Relaxed structures from a DFT study of Zr on Al's site in MgAl2O4 (Fd-3m)

They can include metastable forms and reference structures, such as a clean host or a free molecule. Learned potentials proposed many of the starting structures, and made any amorphous part.

A periodic cell (Al51Mg26O104Zr, charge -2, atomic moments summing to 1.8 μB), relaxed in r2SCAN:
182
Lattice="12.1271 4.0424 0 4.0424 0 12.1271 0 -12.1271 4.0424" pbc="T T T"
Mg 9.067 1.015 1.023
O 4.172 0.004 1.785
O 1.918 -2.093 1.94
O 9.993 -2.136 1.908
O 12.237 0.151 1.944
Al 2.027 -4.013 2.045
Al 8.092 -2.023 2.022
Al 6.062 -0.013 1.997
Al 12.118 2.037 2.049
O 3.943 -4.139 2.146
O 6.191 -1.919 2.134
O 7.973 -0.121 2.135
O 10.187 2.12 2.137
Mg 7.091 -5.031 3.05
Mg 11.106 -0.996 3.015
Mg 3.05 -0.919 3.059
O 6.182 -8.205 3.948
O 11.979 -5.962 3.888
O 10.194 -4.154 3.892
O 2.136 -4.146 3.942
O 7.971 -1.908 3.934
O 6.156 -0.1 3.935
O 11.96 2.103 3.949
Al 2.018 -6.067 4.033
Al 10.089 -6.069 4.027
O 3.94 -5.947 3.954
Al 12.096 -4.031 3.992
Al 6.056 -1.999 4.047
Al 10.062 2.003 4.044
O 4.163 -10.298 4.056
Al 8.078 -8.096 4.063
O 1.848 -7.966 4.075
Al 4.045 -4.032 4.057
O 12.228 -2.103 4.131
Al 8.057 0.007 4.055
O 9.984 -7.987 4.156
O 8.189 -6.182 4.155
O 5.953 -3.916 4.154
O 4.146 -2.12 4.151
O 1.774 0.01 4.17
O 9.976 0.096 4.151
O 8.175 1.905 4.173
Mg 0.914 -11.205 4.965
Mg 9.12 -3.014 5.033
Mg 13.138 1.023 5.047
Mg 5.042 -7.108 5.097
O 5.947 -10.268 5.892
O 3.803 -8.339 5.922
O 1.915 -6.2 5.939
O 9.993 -6.181 5.938
O 12.172 -3.925 5.872
O 5.955 -2.121 5.949
Al 3.96 -10.204 5.95
O 1.994 -10.082 6.027
Al 1.956 -8.173 5.985
O 8.163 -7.988 5.971
O 4.156 -3.924 5.961
Al 12.142 -2.027 6.047
O 8.209 0.095 5.967
O 10 1.886 5.965
Al 10.066 -8.098 6.076
Al 8.084 -6.06 6.072
O 7.992 -4.129 6.131
Al 6.076 -4.032 6.064
Al 4.046 -2.001 6.058
Al 10.116 -0.009 6.06
Al 8.105 2.016 6.11
Al 14.117 4.033 6.058
O 11.963 -8.213 6.185
O 6.184 -5.938 6.195
O 2.132 -1.919 6.179
O 10.234 -1.905 6.168
O 3.929 -0.098 6.157
O 12.034 -0.112 6.166
Mg 6.951 -9.097 7.139
Mg 3.066 -5.092 7.088
Mg 11.132 -5.06 7.053
Mg 7.071 -1.006 7.073
O 3.695 -10.447 7.738
O 1.884 -8.34 7.83
Al 1.906 -10.203 8
O 10.159 -8.22 7.989
O 8.066 -5.855 7.956
O 6.243 -4.079 7.96
Al 8.139 -4.001 8.049
O 3.942 -1.907 7.969
O 12.058 -1.916 7.97
O 10.253 -0.115 7.975
Al 12.046 -8.128 8.119
Al 10.149 -2.016 8.079
Al 4.043 0.013 8.059
Al 12.16 -0.009 8.074
Al 14.164 2.016 8.079
Zr 4.142 -8.276 8.186
O 12.138 -6.247 8.199
Al 6.149 -5.971 8.177
O 10.042 -3.908 8.177
O 8.234 -2.111 8.171
O 5.954 0.097 8.205
O 14.065 0.106 8.191
O 12.251 1.903 8.192
O 4.276 -5.987 8.311
O 6.342 -7.768 8.412
Mg 5.027 -10.974 9.074
Mg 9.046 -7.07 9.1
Mg 13.2 -3.072 9.076
Mg 5.055 -3.046 9.085
Mg 9.139 0.974 9.127
O 12.179 -8.004 10.035
O 13.969 -6.221 9.985
O 8.239 -3.91 9.976
O 10.024 -2.124 9.981
O 4.139 0.099 9.986
O 12.259 0.107 9.984
O 14.042 1.913 9.987
Al 12.099 -6.087 10.105
O 6.068 -6 10.104
Al 10.13 -4.037 10.095
Al 8.095 -2.035 10.077
Al 6.056 -0.025 10.094
Al 14.165 0.002 10.112
Al 12.143 2.022 10.102
Al 6.191 -7.994 10.235
Al 4.147 -5.972 10.186
O 10.197 -5.949 10.23
O 12.024 -4.155 10.207
O 6.176 -1.933 10.203
O 14.293 -1.898 10.225
O 7.98 -0.15 10.185
O 10.246 2.131 10.211
O 6.255 -9.992 10.307
O 8.089 -8.199 10.344
O 3.934 -4.078 10.279
O 4.372 -7.766 10.383
Mg 3.094 -9.095 10.99
Mg 11.084 -9.119 11.15
Mg 11.163 -1.034 11.092
Mg 15.147 3.025 11.111
Mg 7.175 -4.952 11.211
O 14.255 -8.204 12.014
O 12.01 -5.946 12.022
O 10.224 -4.135 12.018
O 7.985 -1.955 11.978
O 6.174 -0.143 11.983
O 14.232 -0.085 12.027
O 12.028 2.125 12.005
O 8.035 -10.025 12.086
O 6.289 -8.197 12.139
O 3.93 -5.848 12.107
Al 12.147 -4.043 12.109
Al 6.071 -2.016 12.137
Al 14.17 -2.016 12.123
Al 8.114 -0.054 12.067
Al 10.114 1.993 12.11
O 4.16 -10.214 12.231
Al 6.099 -10.106 12.159
Al 8.151 -8.105 12.21
Al 10.12 -6.05 12.151
Al 4.027 -3.991 12.172
O 14.057 -3.941 12.203
O 12.257 -2.137 12.234
O 10.037 0.072 12.184
O 10.04 -7.964 12.298
O 8.235 -6.159 12.292
O 5.959 -3.891 12.28
O 4.15 -2.097 12.264
Mg 5.057 -7.065 13.106
Mg 13.133 -7.078 13.117
Mg 9.106 -3.018 13.15
O 12.243 -3.934 14.022
O 5.95 -10.239 14.054
Al 4.031 -10.109 14.119
O 8.238 -7.967 14.101
O 10.021 -6.155 14.072
Al 14.148 -4.053 14.107
O 3.918 -8.192 14.221
Al 10.136 -8.07 14.188
Al 8.102 -6.056 14.182
O 14.241 -5.961 14.237
O 12.038 -8.192 14.272
O 6.183 -5.933 14.256
Mg 7.07 -9.101 15.17

A periodic cell (Al51Mg26O104Zr, atomic moments summing to 0.7 μB), relaxed in r2SCAN with forces of up to 0.12 eV/Å left:
182
Lattice="12.1271 4.0424 0 4.0424 0 12.1271 0 -12.1271 4.0424" pbc="T T T"
Mg 9.082 1.011 1.017
O 1.91 -2.12 1.921
O 9.987 -2.127 1.917
O 4.149 0.051 1.851
O 12.233 0.133 1.935
Al 2.023 -4.029 2.032
Al 8.082 -2.018 2.024
Al 6.06 -0.008 2.015
Al 12.121 2.03 2.037
O 3.937 -4.145 2.136
O 6.177 -1.914 2.135
O 7.969 -0.108 2.138
O 10.198 2.128 2.137
Mg 7.079 -5.044 3.036
Mg 3.036 -1.004 3.036
Mg 11.107 -1.001 3.029
O 6.179 -8.204 3.934
O 11.996 -5.957 3.91
O 3.93 -5.947 3.933
O 10.199 -4.153 3.914
O 2.133 -4.15 3.938
O 7.97 -1.91 3.936
O 6.166 -0.109 3.932
O 11.992 2.121 3.944
Al 8.086 -8.09 4.04
Al 2.015 -6.062 4.03
Al 10.095 -6.067 4.032
Al 4.043 -4.038 4.046
Al 12.099 -4.036 4.009
Al 6.061 -2.019 4.045
Al 8.075 -0.004 4.05
Al 10.089 2.012 4.046
O 4.152 -10.277 4.09
O 1.868 -7.975 4.096
O 9.994 -7.978 4.149
O 12.231 -2.118 4.141
O 8.187 -6.177 4.151
O 5.954 -3.931 4.156
O 4.152 -2.129 4.155
O 1.857 0.057 4.153
O 9.985 0.107 4.156
O 8.184 1.905 4.164
Mg 0.958 -11.168 5.002
Mg 5.058 -7.069 5.029
Mg 9.103 -3.024 5.045
Mg 5.046 1.012 5.056
Mg 13.136 1.014 5.05
O 5.932 -10.225 5.949
O 3.872 -8.316 5.942
O 8.191 -7.972 5.949
O 1.915 -6.202 5.945
O 9.995 -6.176 5.944
O 12.2 -3.933 5.91
Al 3.984 -10.194 5.972
Al 1.962 -8.133 5.98
O 4.157 -3.931 5.956
O 5.954 -2.126 5.952
O 8.188 0.11 5.96
O 9.992 1.906 5.959
O 2.053 -10.042 6.111
Al 10.095 -8.088 6.064
Al 8.088 -6.058 6.061
Al 6.071 -4.034 6.065
Al 4.043 -2.021 6.064
Al 12.126 -2.021 6.051
Al 10.106 0 6.064
Al 8.086 2.021 6.078
Al 14.14 4.033 6.063
O 11.993 -8.203 6.183
O 6.167 -5.951 6.2
O 7.984 -4.149 6.155
O 2.131 -1.917 6.175
O 10.219 -1.906 6.168
O 3.927 -0.112 6.172
O 12.024 -0.11 6.168
Mg 7.101 -9.114 7.057
Mg 3.039 -5.055 7.071
Mg 11.12 -5.059 7.064
Mg 7.076 -1.014 7.077
O 3.841 -10.229 7.849
O 1.956 -8.272 7.925
Al 1.947 -10.194 8.026
O 10.187 -8.207 7.982
O 8.021 -5.913 7.973
O 6.228 -4.099 7.975
O 3.932 -1.914 7.973
O 12.028 -1.905 7.964
O 10.227 -0.106 7.972
Zr 4.041 -8.087 8.084
Al 12.087 -8.111 8.102
Al 6.138 -5.976 8.144
Al 8.124 -4.016 8.068
Al 10.123 -2.012 8.081
Al 4.041 -0.005 8.082
Al 12.137 0.004 8.078
Al 14.15 2.019 8.083
O 6.127 -7.898 8.246
O 12.191 -6.215 8.197
O 10.024 -3.921 8.188
O 8.219 -2.121 8.183
O 5.952 0.107 8.189
O 14.046 0.109 8.195
O 12.242 1.91 8.192
O 4.244 -5.943 8.321
Mg 9.091 -7.068 9.106
Mg 5.049 -3.038 9.092
Mg 13.11 -3.014 9.113
Mg 9.105 1.001 9.099
O 12.227 -7.979 10.015
O 14.044 -6.177 9.97
O 8.218 -3.924 9.987
O 10.014 -2.128 9.99
O 4.147 0.101 9.992
O 12.243 0.107 9.989
O 14.035 1.914 9.993
O 6.031 -6.128 10.058
Al 12.123 -6.069 10.108
Al 10.116 -4.039 10.105
Al 8.091 -2.03 10.091
Al 6.061 -0.014 10.096
Al 14.152 0.009 10.113
Al 12.129 2.018 10.103
O 6.169 -9.968 10.225
Al 6.123 -8.037 10.191
O 4.213 -7.853 10.228
Al 4.101 -5.975 10.199
O 10.217 -5.951 10.226
O 12.02 -4.156 10.221
O 6.175 -1.922 10.207
O 14.28 -1.902 10.221
O 7.979 -0.133 10.193
O 10.225 2.127 10.211
O 8.011 -8.194 10.261
O 3.935 -4.092 10.277
Mg 3.026 -9.101 11.141
Mg 11.109 -9.104 11.125
Mg 11.13 -1.012 11.111
Mg 15.153 3.026 11.112
Mg 7.127 -5.002 11.168
O 7.981 -10.009 12.03
O 14.257 -8.196 12.014
O 12.024 -5.95 12.019
O 10.218 -4.149 12.02
O 7.981 -1.935 11.997
O 6.174 -0.129 11.998
O 14.239 -0.098 12.027
O 12.016 2.128 12.017
Al 6.069 -10.108 12.141
O 6.216 -8.195 12.075
Al 10.116 -6.061 12.138
O 3.932 -5.892 12.081
Al 12.126 -4.038 12.13
Al 6.064 -2.021 12.128
Al 14.149 -2.008 12.137
Al 8.099 -0.039 12.088
Al 10.107 2.008 12.117
O 4.155 -10.223 12.237
Al 8.112 -8.091 12.161
Al 4.029 -4.003 12.167
O 14.033 -3.924 12.236
O 12.238 -2.128 12.237
O 10.015 0.099 12.228
O 10.012 -7.975 12.256
O 8.215 -6.17 12.26
O 5.953 -3.914 12.257
O 4.147 -2.107 12.258
Mg 5.053 -7.067 13.142
Mg 13.133 -7.083 13.134
Mg 9.101 -3.026 13.143
O 5.949 -10.229 14.043
O 12.231 -3.928 14.036
Al 4.034 -10.112 14.14
O 8.211 -7.974 14.061
O 10.008 -6.171 14.052
Al 14.137 -4.043 14.138
O 3.916 -8.196 14.236
Al 10.117 -8.085 14.159
Al 8.093 -6.058 14.158
O 14.246 -5.956 14.245
O 12.023 -8.199 14.261
O 6.178 -5.941 14.255
Mg 7.073 -9.103 15.156

A periodic cell (Al51Mg26O104Zr, charge -1, atomic moments summing to 1.3 μB), relaxed in r2SCAN:
182
Lattice="12.1271 4.0424 0 4.0424 0 12.1271 0 -12.1271 4.0424" pbc="T T T"
Al 6.048 2.014 0
Mg 9.062 1.025 1.026
O 1.908 -2.113 1.925
O 9.977 -2.131 1.915
O 4.149 0.044 1.851
O 12.231 0.142 1.941
Al 2.024 -4.022 2.034
Al 8.076 -2.02 2.022
Al 6.053 -0.005 2.015
Al 12.117 2.035 2.045
O 3.939 -4.143 2.138
O 6.173 -1.914 2.136
O 7.96 -0.108 2.139
O 10.191 2.127 2.142
Mg 7.079 -5.046 3.042
Mg 3.031 -0.999 3.041
Mg 11.089 -0.989 3.016
O 3.924 -5.951 3.934
O 11.985 -5.965 3.893
O 10.186 -4.159 3.891
O 2.13 -4.146 3.931
O 7.965 -1.907 3.933
O 6.156 -0.109 3.933
O 6.162 -8.193 3.951
Al 1.999 -6.064 4.024
Al 10.091 -6.074 4.024
Al 12.079 -4.033 3.984
Al 6.053 -2.018 4.045
Al 8.062 0.001 4.05
Al 10.074 2.014 4.046
O 11.982 2.116 3.951
O 4.151 -10.294 4.085
Al 8.072 -8.087 4.05
O 1.835 -7.98 4.07
O 9.987 -7.987 4.149
O 8.192 -6.18 4.148
Al 4.041 -4.046 4.058
O 12.204 -2.115 4.112
O 5.954 -3.929 4.154
O 4.145 -2.133 4.156
O 1.844 0.044 4.162
O 9.97 0.11 4.153
O 8.167 1.91 4.159
Mg 0.933 -11.193 4.981
Mg 9.116 -3.015 5.029
Mg 5.024 1.03 5.039
Mg 5.024 -7.061 5.09
Mg 13.138 1.011 5.052
O 3.807 -8.354 5.888
O 1.871 -6.196 5.906
O 10.002 -6.179 5.94
O 12.159 -3.936 5.869
O 5.952 -2.125 5.947
Al 3.965 -10.196 5.994
O 5.927 -10.226 5.95
Al 1.915 -8.171 5.957
O 8.184 -7.974 5.956
O 4.155 -3.941 5.963
Al 12.117 -2.018 6.033
O 8.18 0.112 5.959
O 9.982 1.906 5.958
O 2.033 -10.097 6.081
Al 10.085 -8.09 6.069
Al 8.098 -6.049 6.063
O 8.011 -4.136 6.138
Al 6.084 -4.032 6.067
Al 4.038 -2.034 6.067
Al 10.099 0.006 6.064
Al 14.134 4.031 6.064
O 11.981 -8.208 6.189
O 6.203 -5.928 6.194
O 2.129 -1.92 6.178
O 10.216 -1.895 6.163
O 3.926 -0.117 6.169
O 12.012 -0.102 6.162
Mg 7.051 -9.082 7.087
Mg 3.057 -5.135 7.097
Mg 11.136 -5.064 7.068
Mg 7.072 -1.02 7.076
O 3.81 -10.21 7.86
O 1.84 -8.355 7.851
Al 1.946 -10.197 8.016
O 10.175 -8.214 7.987
Zr 3.971 -7.946 8.019
O 8.052 -5.89 7.971
O 6.288 -4.06 7.963
O 3.935 -1.92 7.975
O 12.031 -1.901 7.957
O 10.231 -0.097 7.972
Al 12.077 -8.118 8.113
Al 8.152 -4.001 8.055
Al 10.137 -2.002 8.082
Al 4.039 -0.01 8.074
Al 12.146 0.001 8.074
Al 14.152 2.007 8.082
O 12.166 -6.246 8.206
Al 6.165 -5.955 8.167
O 10.041 -3.909 8.184
O 8.24 -2.105 8.18
O 5.948 0.106 8.184
O 14.05 0.104 8.195
O 12.239 1.91 8.192
O 6.15 -7.838 8.277
O 4.357 -5.762 8.401
Mg 9.086 -7.065 9.111
Mg 5.041 -3.086 9.078
Mg 13.175 -3.016 9.066
Mg 9.101 1.001 9.101
O 12.219 -7.99 10.029
O 14.031 -6.185 9.979
O 8.235 -3.914 9.985
O 10.02 -2.12 9.99
O 4.143 0.098 9.985
O 12.24 0.114 9.991
O 14.024 1.918 9.994
Al 8.073 -10.102 10.117
O 6.07 -6.111 10.118
Al 12.124 -6.069 10.103
Al 10.131 -4.031 10.099
Al 8.092 -2.029 10.084
Al 6.058 -0.022 10.087
Al 14.15 0.013 10.123
Al 12.121 2.021 10.104
O 6.16 -9.962 10.216
Al 6.119 -8.011 10.172
O 4.226 -7.838 10.2
Al 4.122 -5.953 10.208
O 10.217 -5.946 10.229
O 12.035 -4.144 10.209
O 6.169 -1.936 10.195
O 14.276 -1.88 10.245
O 7.975 -0.137 10.188
O 10.217 2.132 10.215
O 8.019 -8.198 10.271
O 3.921 -4.055 10.324
Mg 3.036 -9.085 11.105
Mg 11.097 -9.109 11.131
Mg 11.136 -1.01 11.109
Mg 15.15 3.021 11.108
Mg 7.153 -4.976 11.19
O 7.975 -10.014 12.029
O 14.256 -8.205 12.016
O 12.02 -5.947 12.017
O 10.222 -4.143 12.017
O 7.978 -1.937 11.993
O 6.17 -0.138 11.986
O 12.002 2.134 12.018
Al 6.063 -10.104 12.131
O 6.214 -8.199 12.073
Al 10.117 -6.059 12.139
O 3.927 -5.883 12.094
Al 12.129 -4.034 12.117
Al 6.058 -2.022 12.123
Al 14.145 -2.001 12.138
O 14.224 -0.087 12.051
Al 8.097 -0.04 12.087
O 4.147 -10.224 12.224
Al 8.105 -8.091 12.162
Al 4.018 -3.992 12.182
O 14.033 -3.923 12.225
O 12.232 -2.127 12.241
O 10.016 0.094 12.228
O 10.008 -7.974 12.264
O 8.222 -6.168 12.27
O 5.952 -3.905 12.267
O 4.144 -2.093 12.272
Mg 5.055 -7.066 13.134
Mg 13.124 -7.09 13.126
Mg 9.102 -3.024 13.143
O 5.944 -10.232 14.037
O 12.225 -3.932 14.029
Al 4.027 -10.114 14.126
O 8.203 -7.976 14.064
O 10.007 -6.17 14.056
Al 14.129 -4.051 14.121
O 3.904 -8.2 14.216
Al 10.107 -8.08 14.171
Al 8.091 -6.059 14.165
O 14.238 -5.965 14.233
O 12.012 -8.196 14.267
O 6.175 -5.936 14.251
Mg 7.069 -9.109 15.168

A periodic cell (Al23Mg12O48Zr, charge +1), relaxed in HSE06 with forces of up to 0.23 eV/Å left:
84
Lattice="-8.0847 -4.0424 4.0424 -4.0424 4.0424 8.0847 -4.0424 8.0847 -4.0424" pbc="T T T"
Al -4.009 6.136 -1.946
O -5.923 6.164 -1.92
O -9.966 3.953 -0.113
O -4.154 6.192 -0.074
O -5.961 7.962 -0.115
Al -2.021 2.02 0.007
Al -8.058 4.042 -0.025
Al -6.062 6.065 0.001
O -3.926 1.908 0.115
O -6.162 4.168 0.113
O -7.968 5.934 0.072
Mg -7.063 1.008 1.014
Mg -11.139 5.034 0.986
Mg -7.052 9.122 0.963
O -3.929 0.103 1.912
O -10.194 1.93 1.931
O -2.133 1.91 1.915
O -7.971 4.131 1.883
Al -8.114 5.992 1.944
O -6.201 5.962 1.922
Al -2.024 0.004 2.017
Al -4.04 2.019 2.02
Al -6.057 4.038 2.023
O -8.229 7.938 2.001
O -8.171 -0.105 2.149
Al -10.033 0.03 2.091
O -5.946 2.133 2.128
O -4.153 3.936 2.132
O -10.013 6.153 2.111
O -12.238 3.955 2.159
Mg -5.056 -1.008 3.024
Mg -5.003 7.048 3.011
Mg -9.069 3.05 3.056
O -8.203 -1.917 3.922
O -4.155 2.137 3.925
O -5.947 3.927 3.932
O -8.233 6.044 3.892
O -10.123 7.936 3.895
O -9.976 -0.106 3.954
Al -8.084 -0.001 4.041
Al -6.06 2.021 4.035
Al -4.036 4.044 4.038
Al -10.181 5.991 4.011
Zr -8.081 8.086 4.041
O -6.191 0.105 4.132
Al -12.15 4.042 4.067
O -7.963 1.916 4.163
O -10.242 4.13 4.155
O -12.053 5.935 4.157
O -6.041 8.233 4.19
O -7.933 10.126 4.192
Mg -11.111 1.008 5.062
Mg -7.05 5.011 5.075
Mg -11.161 9.121 5.073
O -7.993 0.106 5.934
O -3.93 4.157 5.95
O -10.203 5.963 5.923
Al -6.13 -0.03 5.995
O -6.163 1.883 5.962
O -12.011 4.167 5.963
Al -8.089 2.023 6.066
Al -10.102 4.037 6.068
Al -12.126 6.063 6.064
O -7.934 8.234 6.085
O -9.996 2.132 6.178
O -8.194 3.929 6.178
O -14.047 6.166 6.202
O -5.961 6.201 6.165
O -12.238 7.961 6.163
Mg -9.101 -1.007 7.069
Mg -5.073 3.072 7.051
Mg -9.114 7.049 7.121
O -8.2 2.136 7.97
O -9.992 3.938 7.972
O -12.198 6.193 7.97
Al -10.105 2.021 8.085
Al -8.085 4.043 8.09
Al -14.07 6.134 8.116
O -10.214 0.104 8.197
O -12.01 1.908 8.2
O -6.174 4.157 8.194
O -10.212 1.911 9.991
Al -10.106 0.006 10.101
Al -12.119 2.021 10.104

A periodic cell (Al23Mg12O48Zr, net moment 1 μB), relaxed in HSE06 with forces of up to 0.13 eV/Å left:
84
Lattice="-8.0847 -4.0424 4.0424 -4.0424 4.0424 8.0847 -4.0424 8.0847 -4.0424" pbc="T T T"
Al -6.066 8.084 -2.015
Al -3.99 6.142 -1.936
O -5.931 6.175 -1.918
O -9.946 3.965 -0.125
O -5.978 7.967 -0.104
Al -2.019 2.019 0.003
Al -8.044 4.036 -0.041
O -7.96 5.911 0.049
Al -6.062 6.064 0
O -4.164 6.216 -0.049
O -3.924 1.905 0.114
O -6.145 4.16 0.103
Mg -7.074 1.012 1.015
Mg -11.156 4.999 0.971
Mg -7.08 9.106 0.99
O -3.932 0.107 1.911
O -2.135 1.909 1.915
O -7.96 4.113 1.853
Al -8.133 5.986 1.936
O -6.192 5.952 1.917
O -8.251 7.859 1.911
O -10.148 1.952 1.963
Al -4.04 2.021 2.021
Al -6.057 4.043 2.015
Al -10.055 0.044 2.091
O -5.945 2.134 2.127
O -4.149 3.936 2.13
O -10.06 6.133 2.079
O -8.172 -0.11 2.154
O -12.248 3.972 2.188
Mg -5.053 -1.013 3.033
Mg -5.023 7.056 3.021
Mg -9.052 3.086 3.07
O -8.276 5.948 3.815
O -8.203 -1.926 3.92
O -4.156 2.138 3.927
O -5.951 3.932 3.931
O -10.155 7.903 3.885
O -9.964 -0.111 3.968
Al -8.082 0 4.043
Al -6.062 2.023 4.039
Al -4.04 4.043 4.039
Al -10.169 5.989 3.993
Zr -8.083 8.082 4.041
O -6.201 0.111 4.116
Al -12.164 4.048 4.083
O -7.962 1.926 4.164
O -10.262 4.12 4.166
O -12.057 5.929 4.166
O -6.01 8.267 4.199
O -7.89 10.219 4.269
Mg -11.112 1.013 5.051
Mg -7.076 5.048 5.053
Mg -11.142 9.114 5.063
O -7.992 0.11 5.931
O -3.931 4.155 5.949
O -10.201 5.957 5.931
Al -6.11 -0.044 5.995
O -6.162 1.886 5.959
O -12.017 4.168 5.981
Al -8.082 2.021 6.064
Al -10.105 4.045 6.07
Al -12.125 6.064 6.063
O -12.234 7.96 6.146
O -9.995 2.134 6.181
O -8.191 3.93 6.177
O -14.05 6.171 6.195
O -5.961 6.198 6.168
O -7.914 8.311 6.173
Mg -9.091 -1.011 7.07
Mg -5.046 3.037 7.074
Mg -9.086 7.064 7.094
O -8.196 2.136 7.971
O -9.993 3.936 7.977
O -12.193 6.197 7.96
Al -10.104 2.021 8.085
Al -8.083 4.043 8.087
Al -14.081 6.139 8.133
O -10.214 0.107 8.192
O -12.012 1.907 8.198
O -6.172 4.153 8.196
O -10.212 1.908 9.988
Al -10.103 -0.002 10.099
Al -12.126 2.021 10.105

A periodic cell (Al23Mg12O48Zr, charge -1, net moment 2 μB), relaxed in HSE06:
84
Lattice="-8.0847 -4.0424 4.0424 -4.0424 4.0424 8.0847 -4.0424 8.0847 -4.0424" pbc="T T T"
Al -6.074 8.084 -2.009
O -5.938 6.183 -1.92
Al -3.977 6.153 -1.948
O -9.92 3.983 -0.146
Al -8.024 4.038 -0.067
O -6.006 7.968 -0.096
Al -2.013 2.024 0
O -7.952 5.908 0.038
Al -6.063 6.058 -0.007
O -4.182 6.219 -0.047
O -3.924 1.911 0.109
O -6.122 4.152 0.078
Mg -7.084 1.024 1.007
Mg -11.172 4.953 0.953
Mg -7.1 9.096 1.03
O -7.939 4.09 1.814
O -3.939 0.112 1.908
O -2.14 1.912 1.914
O -6.189 5.938 1.902
Al -8.149 5.968 1.934
O -8.28 7.835 1.913
O -10.122 2.005 2.002
Al -4.04 2.024 2.02
Al -6.053 4.042 1.999
O -10.092 6.103 2.032
Al -10.027 0.086 2.097
O -5.939 2.133 2.129
O -4.144 3.936 2.131
O -8.145 -0.104 2.176
O -12.271 3.983 2.205
Mg -5.053 -1.014 3.039
Mg -9.029 3.147 3.095
Mg -5.087 7.065 3.065
O -8.366 5.809 3.758
O -10.214 7.835 3.845
O -8.197 -1.931 3.927
O -4.154 2.139 3.934
O -5.952 3.94 3.932
O -9.948 -0.104 3.98
Al -6.06 2.03 4.049
Al -4.045 4.047 4.044
Al -10.19 5.968 3.976
Al -8.074 0.003 4.051
O -6.199 0.118 4.122
Al -12.192 4.039 4.101
Zr -8.054 8.021 4.074
O -7.956 1.94 4.168
O -10.31 4.091 4.186
O -12.087 5.908 4.173
O -5.917 8.347 4.26
O -7.839 10.271 4.286
Mg -11.118 1.023 5.04
Mg -7.093 5.104 5.032
Mg -11.095 9.096 5.024
O -8.004 0.118 5.925
O -10.223 5.937 5.936
Al -6.117 -0.072 6.008
O -6.16 1.888 5.965
O -12.047 4.152 6.003
O -3.928 4.153 5.953
Al -8.076 2.029 6.064
Al -10.126 4.041 6.072
Al -12.132 6.058 6.062
O -12.221 7.968 6.119
Al -14.134 8.084 6.051
O -9.996 2.133 6.185
O -8.193 3.939 6.173
O -14.044 6.182 6.187
O -5.94 6.2 6.184
O -7.864 8.349 6.211
Mg -9.059 7.065 7.036
Mg -9.085 -1.014 7.072
Mg -5.032 3.017 7.093
O -12.172 6.219 7.943
O -8.191 2.139 7.971
O -9.994 3.935 7.981
Al -10.104 2.024 8.084
Al -8.081 4.048 8.08
Al -14.073 6.152 8.146
O -10.216 0.112 8.186
O -12.015 1.911 8.201
O -6.172 4.153 8.196
O -10.211 1.912 9.984
Al -12.125 2.023 10.111

A periodic cell (Al23Mg12O48Zr, charge -2, net moment 3 μB), relaxed in HSE06 with forces of up to 0.12 eV/Å left:
84
Lattice="-8.0847 -4.0424 4.0424 -4.0424 4.0424 8.0847 -4.0424 8.0847 -4.0424" pbc="T T T"
Al -3.957 6.15 -1.95
O -5.937 6.176 -1.934
O -3.72 4.358 -1.78
O -9.937 3.973 -0.161
Al -8.016 4.031 -0.095
O -6.028 7.963 -0.114
Al -1.995 2.028 0.013
O -6.111 4.132 0.025
O -7.959 5.902 0.011
Al -6.062 6.039 -0.034
O -4.198 6.234 -0.048
O -3.92 1.919 0.105
Mg -7.108 1.032 0.996
Mg -11.162 4.941 0.962
Mg -7.111 9.072 1.047
O -7.924 4.083 1.769
O -6.185 5.908 1.845
O -3.946 0.116 1.902
O -2.141 1.911 1.917
Al -8.147 5.973 1.913
O -8.307 7.836 1.916
Al -2.039 -0.008 2.027
Al -4.043 2.028 2.012
O -10.11 2.101 2.014
Al -6.05 4.036 1.966
O -10.109 6.103 2.014
Al -9.993 0.109 2.131
O -5.939 2.134 2.122
O -4.141 3.936 2.122
O -8.106 -0.098 2.216
O -12.285 3.974 2.188
Mg -5.063 -1.003 3.038
Mg -9.003 3.232 3.122
Mg -5.194 7.061 3.105
O -8.421 5.707 3.704
O -10.212 7.835 3.816
O -4.151 2.144 3.934
O -5.955 3.95 3.924
O -8.168 -1.931 3.956
O -9.907 -0.099 4.018
Al -4.055 4.06 4.039
Al -10.213 5.973 3.979
Al -8.051 0.008 4.073
O -6.189 0.139 4.129
Al -6.06 2.046 4.051
Al -12.22 4.031 4.109
Zr -7.983 7.88 4.147
O -7.951 1.962 4.173
O -10.356 4.082 4.201
O -12.114 5.901 4.166
O -7.864 10.168 4.261
Mg -11.129 1.031 5.015
Mg -7.09 5.183 5.036
Mg -11.077 9.071 5.014
O -7.996 0.139 5.935
O -10.281 5.906 5.941
Al -6.1 -0.067 6.024
O -6.152 1.904 5.972
O -12.101 4.131 6.014
O -3.923 4.149 5.955
Al -8.073 2.046 6.065
Al -10.16 4.035 6.075
Al -12.159 6.038 6.063
O -12.239 7.963 6.097
O -10.002 2.133 6.186
O -8.2 3.949 6.17
O -14.06 6.175 6.188
O -5.882 6.186 6.242
Mg -9.02 7.062 6.929
Mg -9.086 -1.003 7.062
Mg -5.023 3.018 7.101
O -12.173 6.233 7.927
O -8.19 2.144 7.974
O -10.002 3.935 7.984
Al -10.112 2.027 8.082
Al -8.086 4.06 8.069
O -10.223 0.115 8.179
O -12.019 1.919 8.205
O -6.17 4.15 8.202
Al -14.075 6.149 8.168
O -13.908 4.357 8.403
O -10.208 1.91 9.984
Al -10.097 -0.009 10.086
Al -12.112 2.028 10.129
